We ran DFT-HSE06 on Ga2 Ge1 N4 Zn1 in P-42m, tetragonal and found that its calculated smallest direct gap is 2.68 eV, its density is 6.11 g/cm^3 and its E_compound − E_competing phases is 34 meV per atom. In the lab, Ga2 Ge1 N4 Zn1 (alloy, P63mc) shows a band gap of 3.02 eV. We ran r2SCAN+rVV10 on Cd3 Se5 Sn1 in P1, triclinic and found that its ΔH_f is -0.60 eV/atom.